Calculated properties

Crystal; Space group; Case; Method; Remark; Result; measured
O8PbSe2Tl2; No. 166; -; TM; -; hole mass (harmonic mean over directions) 2.821 m_e; -
Al2BN3; No. 9; (100) biaxial strain, ε = +1%; DFT (r2SCAN); -; "energy relative to the unstrained cell 3.208 meV/atom; mean in-plane stress, positive in tension 5.735 GPa"; -
ZnAl2Se4; I-42m; -; PBEsol+U; -; volume 23.3 Å³ per atom; ZnAl2Se4 (I-4): volume 23.58 Å³/atom (diffraction)
Rh-Cu-Ni compound Rh2CuNi3; No. 65; -; DFT (r2SCAN); -; "density 10.26 g/cm³; mean distance to the nearest neighbour 2.442 Å; lattice constant a 4.211 Å; lattice constant b 12.67 Å; lattice constant c 2.703 Å; mean distance from the Ni site to its 8 nearest neighbours 2.510 Å"; -
Na2LaBiTeS3; Pm; +1% uniaxial strain along [001]; DFT (PBEsol); without LO-TO splitting; top optical phonon 242 cm⁻¹; -
AsGa2In2P3; No. 160; at p = 1 GPa; DFT (PBEsol); -; lowest optical phonon at the zone centre (negative if imaginary) 39.40 cm⁻¹; -
CdCu2HfSe2Te2; No. 42; under biaxial strain of +1% in the (001) plane, other dimensions fixed; HISS; -; calculated band gap 1.92 eV; -
Sc-Ru-Ag compound Sc3RuAg2; No. 123; fixed Sc3RuPt2 cell; vdW-DF2; -; density of states within about 0.2 eV of the Fermi level 0.710 states/eV per atom; -
W3Fe5; P4/mmm; at 3 GPa; EAM (force field); without LO-TO splitting; top optical phonon 272 cm⁻¹; -
gold indium tin antimonide Au2InSnSb2; No. 160; -; DFT (PBEsol); -; volume 24.9 Å³ per atom; -
sodium rubidium telluride NaRbTe; No. 216; -; WC; -; mean electron mass 0.26 electron masses; -
lead cadmium selenide PbCd4Se5; No. 44; -; DFT (PBEsol); -; "mean electronic relative permittivity 7.687; long-wavelength refractive index (mean over directions) 2.773"; -
calcium nickel oxide CaNi4O8; No. 166; under biaxial strain of +1.5% in the (0001) plane, other dimensions fixed; DFT (LDA); -; net moment 0.14 μB per atom; -
K2SSe; No. 186; -; DFT (LDA); doubtful: it includes the strain energy of another functional's geometry; energy of mixing from KS and KSe in the P63/mmc structure 10.97 meV/atom; -
chromium zinc tin oxide CrZnSn2O6; No. 146; -; DFT (LDA); -; net moment 0.33 μB per atom; -
ClCsHORb; No. 1; under biaxial strain of +1.5% in the (001) plane, other dimensions fixed; GAM; -; calculated band gap 2.83 eV; -